First-principles data

According to HLE17, AlB4N5 (space group I-4m2) has a hole mass (harmonic mean over directions) of 1.009 m_e. When RuSi (cubic) is measured, the density is 8.3 g/cm³ (from unit cell size, the other of two cubic modifications, X-ray powder diffraction). According to r²SCAN, RuSi (space group Pnma) has a density of 7.986 g/cm³, a mean distance to the nearest neighbour of 2.437 Å, a lattice constant a of 5.734 Å, a lattice constant b of 2.963 Å, a lattice constant c of 6.323 Å and a shortest distance from Ru to another atom of 2.437 Å. According to rVV10, Zn$_{4}$Te$_{3}$O (space group P$\bar{4}$3m) has a lowest optical phonon at the zone centre (negative if imaginary) of 55.50 cm⁻¹. According to HSE, Zn5S4Se (space group R3m) has a theoretical band gap of 2.74 eV. As measured, SrBr2 (Pnma) has a = 11.42, b = 4.3, c = 9.2 Å (diffraction, on the paper's own axes). As measured, SrBr2 (P4/n) has a density of 4.22 g/cm³ (288 to 298 K). According to HSE, SrBr$_{2}$ (space group Pnma) has a lattice constant a of 11.43 Å, a lattice constant b of 4.787 Å, a lattice constant c of 7.829 Å, a density of 3.836 g/cm³, a mean distance to the nearest neighbour of 3.108 Å and a mean distance from Br to its 3 nearest neighbours of 3.126 Å. At the HSE level, RbNaS (space group P4/nmm) shows a theoretical band gap of 3.37 eV. According to HSE12s, reidite-type HfSiO$_{4}$ (under biaxial strain of +2.4% in the (110) plane, other dimensions fixed) has a theoretical smallest direct gap of 6.926 eV. According to HSE, SrHN (space group Pnma) has a theoretical smallest direct gap of 3.174 eV. According to GGA-PBEsol, Al$_{3}$PAsSb (space group P3m1) ((11$\bar{2}$0) plane strained biaxially by +1.6%) has an energy relative to the unstrained cell of 5.218 meV/atom and a mean in-plane stress, positive in tension of 2.182 GPa. Measurements on YNbO4 (C2/c) find a density of 5.52 g/cm³. According to r²SCAN, YNbO$_{4}$ (space group I4$_{1}$/amd) has a density of 4.668 g/cm³, a mean distance to the nearest neighbour of 1.915 Å, a lattice constant a of 7.246 Å, a lattice constant c of 6.661 Å and a mean distance from the Nb site to its 4 nearest neighbours of 1.843 Å. According to r²SCAN, Mg3Be2CdTe6 (space group Cm) has a formation energy of -0.73 eV per atom. According to GGA-PBEsol, wurtzite AlP (space group P63mc) (+2% biaxial strain in the (0001) plane, other dimensions held) has an energy relative to the unstrained cell of 10.41 meV/atom and a mean in-plane stress, positive in tension of 3.925 GPa.